Computed values

- YbCo2O4 (P2/m, No. 10): DFT (PBEsol) volume per atom 11.2 Å³ per atom
- Sr2ZrSnO6 (C2/m, No. 12), with the lattice vectors of Sr2ZrTiO6: DFT (PBEsol) Debye temperature ΘD from the average sound velocity 487.2 K
- TiS2 (C2/m): DFT (PBEsol) volume per atom 21.3 Å³ per atom [lab value: TiS2 (P-3m1): volume 19.14 Å³/atom (diffraction)]
- Mg2CdZnS4 (Cm, No. 8): rVV10 harmonic mean of the directional hole effective masses 0.459 mₑ
- C3H5AuFAs (P21/m, No. 11): r2SCAN+D3(BJ) mean distance between the As site and its first-shell neighbors 1.875 Å
- Co6PtGe4 (P3m1, No. 156), (0001)-plane biaxial strain: +3%: PBEsol+DMFT max. long-lived d moment (PM state) 1.102 μB, largest instantaneous d-electron local moment 1.680 μB, quasi-particle mass in units of the bare band mass 2.031
- Nb2Se3 (P21/m), +4.5% shear strain between [001] and [010]: GFN1-xTB (tight binding) mean density of states in a window of roughly ±0.2 eV centred on EF 0.991 states/eV per atom, E_strained − E_unstrained 3.914 meV per atom, shear stress component 1.528 GPa
- Ir3PtAg (R3m, No. 160), at a pressure of 2.5 GPa: v2-sregTM mean density of states in a window of roughly ±0.2 eV centred on EF 1.103 states/eV per atom
- Cd3HgS4 (Amm2, No. 38), (010)-plane biaxial strain: -1.5%: DFT (r2SCAN) effective mass of electrons 0.14 mₑ
- Co7Ge (Fm-3m, No. 225): optB86b-vdW mean density of states in a window of roughly ±0.2 eV centred on EF 1.348 states/eV per atom, spin polarization near the Fermi level -71.13 %, largest atomic spin magnetic moment 1.597 μB
- Mg2GeSe4 (Fd-3m, No. 227): mBEEF heat of formation -0.79 eV/atom
- Al2Ga3N3As2 (C2, No. 5), (001)-plane biaxial strain: +3%: SevenNet-0 (machine-learned potential) E_strained − E_unstrained 8.633 meV per atom, mean in-plane normal stress in the tension-positive convention 2.981 GPa
- BaPbBi2 (Cmcm, No. 63), with the lattice vectors of BaSnBi2: v2-sregTM (remark: doubtful) mean density of states in a window of roughly ±0.2 eV centred on EF 0.417 states/eV per atom
- In3Te4 (R-3m, No. 166), shear strain of +4.5% between the [11-20] and [0001] directions: r2SCAN+D3(BJ) mean nearest-neighbour distance 2.919 Å, min. Te–1NN distance 2.854 Å, maximum first-shell Te–neighbour separation r_max 3.256 Å
- NbW3Se7Te (P3m1, No. 156): HSE06+D3(BJ) mean density of states in a window of roughly ±0.4 eV centred on EF 0.197 states/eV per atom
- CuGaSnSe4 (I-4), +1% biaxial strain in the (001) plane: DFT (r2SCAN) volume per atom 25.4 Å³ per atom
- alpha′-CoFe, uniaxially strained by +1.6% along [001]: PET-OMat-S (machine-learned potential) E_strained − E_unstrained 0.892 meV per atom, uniaxial stress (+ tensile, − compressive) 1.641 GPa
- CoNi3Pd4 (R3m, No. 160): MACE-MPA-0 (machine-learned potential) volume per atom 13.4 Å³ per atom
- LiN3 (R-3m), +3.38% shear strain between [0001] and [1-100]: G0W0+BSE ground-state direct-exciton binding energy 3.157 eV, refractive index at 589 nm including excitonic effects 1.700
- Ba3CaS4 (P4/mmm), on the lattice of Ba3CaSe4: DFT (PBEsol) elastic modulus C33 57.97 GPa, elastic modulus C44 20.81 GPa, isotropic Poisson ratio (VRH) 0.195, polycrystalline longitudinal sound velocity 3.981 km s⁻¹, isotropic aggregate VS 2.451 km s⁻¹, Debye temperature ΘD from the average sound velocity 250.9 K
- Ag2YAsO4 (P2/m, No. 10): hybrid DFT (HSE06) (remark: doubtful: it includes the strain energy of another functional's geometry) heat of formation -1.31 eV/atom
- Ti8Mn3Ag (P4/mmm, No. 123): DFT (PBEsol) mean density of states in a window of roughly ±0.4 eV centred on EF 1.221 states/eV per atom, G_Hill 21.65 GPa, E_Hill 61.86 GPa, elastic modulus C11 274.6 GPa, elastic modulus C12 77.43 GPa, elastic modulus C13 100.9 GPa
- IrGa (P21/c, No. 14): hybrid DFT (HSE06) volume per atom 14.1 Å³ per atom [lab value: IrGa (Pm-3m): volume 13.55 Å³/atom (diffraction)]
- GaNi3 (R-3m, No. 166): DFT (PBEsol) volume per atom 11.0 Å³ per atom
- CdGa4As4Se (Cm, No. 8): DFT (PBEsol) (remark: doubtful: it relaxed to a cell whose proportions differ from the given one's by over 8%) volume per atom 23.6 Å³ per atom
- Cu2ZnSi2 (C2/m, No. 12), (001)-plane biaxial strain: -1%: DFT (r2SCAN) maximum first-shell Cu–neighbour separation r_max 2.633 Å, ε⊥ (normal to the (001) plane) 1.136 %
- YbRuIn2 (Cmcm, No. 63): hybrid DFT (HSE06) calculated bandgap 0.00 eV
- Pb3SnHgTe5 (R3m): PET-OMat-S (machine-learned potential) lowest ω_opt(Γ) (< 0 if imaginary) 19.55 cm⁻¹
- NbW (Amm2, No. 38), uniaxially strained by +0.8% along [001]: DFT (PBEsol) mean density of states in a window of roughly ±0.2 eV centred on EF 0.614 states/eV per atom, E_strained − E_unstrained 0.621 meV per atom, uniaxial stress (+ tensile, − compressive) 1.535 GPa
- La6As2SbBi3 (C2/m, No. 12), (010)-plane biaxial strain: +2%: TM mean density of states in a window of roughly ±0.4 eV centred on EF 0.227 states/eV per atom
- SrCuSe2 (Cmcm), on the lattice of SrCuS2: vdW-DF-cx mean density of states in a window of roughly ±0.2 eV centred on EF 0.131 states/eV per atom
- W3Co4Ag (P3m1, No. 156), with the lattice vectors of Ti3Co4Ag: DFT (r2SCAN) total magnetic moment per atom 0.72 μB per atom